Computed values

PbBaRaTeO6 (space group I-4, no. 82) by HSE06 with spin-orbit coupling => calculated band gap 2.76 eV
Ga8RuU2 (space group P4/mmm, no. 123) by r²SCAN => calculated band gap 0.00 eV
Mg2CaN2 (space group P-3m1, no. 164) by HSE => calculated band gap 3.28 eV [experimental value: band gap 3.2 eV (trigonal P-3m1, powder, 300 K, diffuse reflectance)]
full-Heusler SnHgBa2 by HSE => calculated band gap 0.26 eV
BaTlPO4 (space group Pnma, no. 62) by HSEsol => calculated band gap 5.30 eV
HgTlLi3Se3 (space group P2221, no. 17) by r2SCAN+rVV10 => calculated band gap 1.19 eV
P2TeO7 (space group P1) by HSE => calculated band gap 5.35 eV
GeIBr2 (space group C2/m, no. 12) by r2SCAN+rVV10 => calculated band gap 2.40 eV
AuCsF2 (space group I4/mcm, no. 140) by HSE => calculated band gap 3.83 eV
RhF6 (space group Im-3m, no. 229) by r²SCAN => calculated band gap 1.55 eV
Li3SbS4 (space group Pmn21) by r2SCANh => calculated band gap 3.36 eV
U2ScLiO8 (space group C2/m, no. 12) by HSE => calculated band gap 3.59 eV